{"formula": "rock-salt ScN", "sg": "Fm-3m", "observed": "bulk modulus 221 GPa (powder, synchrotron XRD in a diamond anvil cell to 53.9 GPa)", "xc": "LDA", "K_0 [GPa]": 221}
{"formula": "Sr2LaTaN4", "sg": "No. 12", "xc": "MACE-MPA-0 (machine-learned potential)", "K_0 [GPa]": 116}